Calculated properties

Q: What does LDA give for Ga6PNSb4 (C222, no. 21)?
A: The ΔE_f is -0.09 eV atom⁻¹.

Q: What does optB86b-vdW give for AcCsSe2 (P6_3/mmc, no. 194) (+1.6% equibiaxial strain in (11-20))?
A: The calculated smallest valence-to-conduction band gap at the same k-point is 2.463 eV.

Q: What does SevenNet-0 (machine-learned potential) give for Pb4SSe2Te (R3m) (at 2 GPa)?
A: The lowest zone-centre optic mode frequency (negative when imaginary) is 34.25 cm⁻¹.

Task: estimate the rev-vdW-DF2 result for HfSeH2 (R3m, no. 160) (-0.75% equibiaxial strain in (0001)) (remark: without LO-TO splitting).
Answer: highest-frequency Γ mode without LO–TO splitting 1450 cm⁻¹

Task: estimate the PBEsol result for inverse perovskite InSc3N (uniaxial [111] strain of -3%, laterally clamped).
Answer: lowest zone-centre optic mode frequency (negative when imaginary) 156.0 cm⁻¹

Q: What does PBEsol give for RbCsO2 (Imm2, no. 44)?
A: The volume is 23.6 Å3/atom.

Q: What does MACE-MPA-0 (machine-learned potential) give for NaAgC2 (P4/mmm)?
A: The volume is 19.6 Å3/atom.

Q: What does LDA give for ε-molybdenum(VI) oxide (+4.5% equibiaxial strain in (001))?
A: The calculated smallest valence-to-conduction band gap at the same k-point is 3.077 eV.
Experimentally, MoO3 (orthorhombic alpha-MoO3, Pnma) has a smallest direct gap of 3.2 eV (nanostructure, diffuse reflectance spectroscopy).

Task: estimate the PBEsol result for GaAl2N3 (P63mc) (at 4 GPa).
Answer: volume 10.6 Å3/atom

Q: What does r2SCAN give for Ir3Ru2NiSc6 (C2/m, no. 12) (+2% [010] uniaxial strain)?
A: The DOS within ~0.4 eV of E_F is 0.334 states/eV per atom, the E_strained − E_unstrained is 4.334 meV atom⁻¹ and the uniaxial tensile stress (negative in compression) is 4.169 GPa.

Task: estimate the PET-OMat-S (machine-learned potential) result for Al2In3PSb4 (R3m, no. 160).
Answer: incompressibility 44 GPa

Task: estimate the r²SCANh result for Al5N2P2As (Imm2, no. 44).
Answer: calculated smallest valence-to-conduction band gap at the same k-point 2.612 eV

Task: estimate the PBEsol result for TiTa2V3C6 (P4mm, no. 99).
Answer: ΔE_f -0.62 eV atom⁻¹

Task: estimate the MACE-MPA-0 (machine-learned potential) result for In2CuAgSe3S (P1, no. 1).
Answer: arithmetic mean of the Voigt and Reuss shear moduli 15.02 GPa, VRH-averaged elastic modulus E 40.82 GPa, maximum zone-centre vibrational frequency of the computational cell 276.0 cm⁻¹, E_mix (ref. AgCuIn2Se4 and AgCuIn2S4, both I-4) 2.250 meV atom⁻¹, polycrystalline Poisson's ratio ν (Hill average) 0.359 and longitudinal sound speed in the polycrystalline material 3.590 km/s

Task: estimate the r2SCAN result for VTaGe (P-62m, no. 189).
Answer: volume 15.4 Å3/atom

Q: What does r2SCAN give for Lu2N (I4_1/amd, no. 141) (remark: without LO-TO splitting)?
A: The highest-frequency Γ mode without LO–TO splitting is 416 cm⁻¹.